{"compound": "ordered HgTe0.25Se0.75", "space_group": "I-42m", "method": "r2SCANh", "volume [Å3/atom]": 30.7}
{"compound": "K2 O5 Ti2", "space_group": "C2/m", "method": "r2SCAN+rVV10", "volume [Å3/atom]": 15.3}
{"compound": "O11 Sr1 Ta4", "space_group": "P6322", "method": "r2SCAN+rVV10", "volume [Å3/atom]": 13.0, "measured": "volume 13.05 Å³/atom (295 K, diffraction)"}
{"compound": "Zr32IrTe31", "space_group": "Cm", "method": "r2SCAN", "volume [Å3/atom]": 24.7}
{"compound": "Cs2 I6 O18 Pd1", "space_group": "R-3", "method": "r2SCAN", "volume [Å3/atom]": 17.1}
{"compound": "Ag1 Mg2 Rh1", "space_group": "P4/mmm", "method": "r2SCAN", "volume [Å3/atom]": 16.3}
{"compound": "Sc10Se19", "space_group": "P42/n", "method": "r2SCAN+rVV10", "volume [Å3/atom]": 20.4}
{"compound": "Be1 Hg1 Se2", "space_group": "I-42d", "method": "r2SCAN", "volume [Å3/atom]": 22.4}